Calculated properties

We ran vdW-DF2 on tetragonal NdAlGe (neodymium aluminum germanide) (I4<sub>1</sub>md) and found that its longitudinal speed of sound is 4.32 km/s, its transverse speed of sound is 2.48 km/s and its Debye temperature is 282 K.
When CdCr<sub>2</sub>Se<sub>4</sub> spinel is calculated with BEEF-vdW, the longitudinal speed of sound is 4.14 km/s, the transverse speed of sound is 2.10 km/s and the Debye temperature is 242 K. In the lab, it shows a Debye temperature of 237 K (polycrystal, calorimetric, low-temperature heat capacity).
We ran r²SCAN+D4 on zinc-blende GaAs (F-43m) and found that its longitudinal speed of sound is 5.11 km/s, its transverse speed of sound is 3.01 km/s and its Debye temperature is 349 K. When GaAs (F-43m) is measured, the longitudinal speed of sound is 5.24 km/s, the transverse speed of sound is 3.35 km/s (300 K) and the Debye temperature is 360 K (300 K).
When LuCo3B2 (P6/mmm) is calculated with LAK, the longitudinal speed of sound is 6.19 km/s, the transverse speed of sound is 3.78 km/s and the Debye temperature is 559 K. Experimentally, LuCo3B2 (P6/mmm) has a Debye temperature of 476 K (calorimetric, specific heat).